First-principles data

r2SCAN gives AcNpO4 (C2/m) an atomic volume of 14.7 Å^3/atom.
r2SCAN predicts that a (210)-oriented surface of titanium diphosphide (TiP2) (Pnma) (another cut) has a WF of 4.77 eV.
r2SCAN gives NdMg2Ni (Cmcm) an atomic volume of 21.5 Å^3/atom.
r²SCAN+rVV10 predicts that the YPaO4(112) surface (I41/amd) has an ionization energy of 6.65 eV.
r²SCAN+rVV10 predicts that the AcSBr(011) surface (Pnma) has a γ_surf of 0.63 J/m^2.
VASP (mBJ) gives AlGaAs2 (0.95 µm, 1e15 cm⁻³ doping) a breakdown voltage (BV) of 39.9 V, a threshold for impact ionisation by electrons of 3.13 eV and an electron drift velocity at the onset of breakdown of 0.521 10⁷ cm/s.
RPBE harmonic vibrations gives Rh(111) with an overlayer of iridium, held at +1.5% strain and 180 °C a M-CO stretch of top-site CO of 530 1/cm and a stretching frequency ν(C–O) for top-site CO of 2043 1/cm.
PBE predicts that the (110) surface of PtTl2 (I4/mcm) has a γ_surf of 0.28 J/m^2.
r2SCAN predicts that RbMg(CO3)F (P-62m) has a net spin moment of 0.00 μ_B/atom.
PBE gives KLa3Sb2 (P4/nmm) an enthalpy of formation of -0.75 eV per atom.
r2SCAN predicts that delafossite AgScO2 (R-3m) has an atomic volume of 13.8 Å^3/atom.
r2SCAN gives Ra2BaZrO5 (P4/mmm) a calculated energy band gap of 2.86 eV.
PBE gives hydrogen in tungsten with a vacancy concentration of 10 ppm at 480 °C an activation energy for migration of 0.159 eV and a trap-site binding energy of 1.29 eV.
r²SCAN+rVV10 gives La2Ni2As (Cmcm) an enthalpy of formation of -0.74 eV per atom.
Our DFT code (PBEsol) gives Si: silicon with 1 Ge and 1 P added, and 3 Si removed, in charge state −2, structure 29c8d9 an energy relative to the starting structure of -0.72 eV.
HSE06 gives holmium oxide fluoride (HoOF) (P-43m) (remark: 4f levels left out) a calculated minimum direct band gap of 7.15 eV.
HSE (33% exact exchange) defect and phase energies in mass action gives arsenic-doped ZnTe with a dopant concentration of 10^18.2 cm⁻³, annealed at 250 °C after growth at 500 °C, an anion share of 0.51 and a hydrogen partial pressure of 10^−1 bar a supersaturation expressed as a chemical potential difference of 0.0892 eV.
vdW-DF-cx gives indium oxide bromide (InOBr) (Pmmn) a mass per unit volume of 5.38 g/cc and an energy relative to competing phases of 0 meV per atom.
When YAl2Ge2 (P-3m1) is measured, the volume is 20.52 Å³/atom (diffraction). PBE predicts that YAl2Ge2 (P-3m1) has an atomic volume of 21.1 Å^3/atom.
r²SCAN+rVV10 predicts that Ac3IrIn (Pm-3m) has an enthalpy of formation of -0.46 eV per atom.
PBEsol interface line-up with HSE06 oxide band edges predicts that TiC on 2.1 nm HfO2 and 0.5 nm SiO2, cap plane with 1 Al, oxygen plane with 3 vacant, contact plane with 4 vacant, second plane with 3 N and 1 O has an effective WF of 4.91 eV.
r2SCAN predicts that the PbCe2N2(103) surface (I4/mmm) has a γ_surf of 0.66 J/m^2.
PET-MAD, on a structure that it relaxed and DFT didn't predicts that the BaLa2Al2Si2(001) surface (Immm) has a MLIP adsorption energy E_ads of N at the MLIP-relaxed geometry of -1.74 eV.
r²SCAN+rVV10 gives KSi2H (P3m1) an enthalpy of formation of -0.14 eV per atom.